HSE06+D3 run on Cd₃Ge₂HgS₈ in P4̄, no. 81 finished: calculated band gap = 2.87 eV
r²SCAN+rVV10, against HSE06's band edges run on Cl₆Mg₂Ru in C2/m, no. 12, interstitial H finished: donor level below the CBM = 2.73 eV, acceptor level position above Ev = 2.04 eV, deepest defect level measured from the nearest band edge = 1.60 eV, ΔE_form(H_i, q = +1) at the VBM = 1.02 eV
r2SCAN run on Ba₃O₉Ru₂Sr in P6₃/mmc, no. 194, (112̄0) surface finished: specific surface energy = 0.94 J/m²
r2SCAN run on As₂BeO₆ in P4₂/mnm, no. 136 finished: B0 = 224 GPa
r²SCAN+D4 run on As₃Zr in Pnma, no. 62 finished: cell volume per atom = 20.6 Å^3/atom
HSE06 with spin-orbit coupling where it matters, at 300 K run on Be₃Se₄Zn in I4̄2m, no. 121 finished: density of states effective mass of holes calculated with the HSE06 hybrid functional = 0.59 m₀
r2SCAN run on Ca5(HAsO4)2(AsO4)2·4H2O in C2/c finished: cell volume per atom = 11.8 Å^3/atom; vs observed: volume = 11.96 Å³/atom (diffraction)
r²SCAN+U run on Mg₃₂O₄₀PtV₇ in P2/m, no. 10 finished: B0 = 169 GPa
r2SCAN run on Ga₃Mo₃O₁₁Tl in P6₃mc, no. 186 finished: theoretical density = 7.23 g/cm^3, energy above the convex hull of competing phases = 4 meV per atom, cohesive energy (E_coh) = 5.26 eV per atom
r2SCAN run on GaMoO₂ in P2/c, no. 13 finished: net magnetic moment μ = 0.00 Bohr magnetons per atom
r²SCAN+rVV10 run on Se₄SnSr₂ in Ama2, no. 40, (001) surface finished: specific surface energy = 0.51 J/m²
r²SCAN+rVV10 run on Ba₃Bi₃Ca₂ in P6₃/mcm, no. 193 finished: net magnetic moment μ = 0.12 Bohr magnetons per atom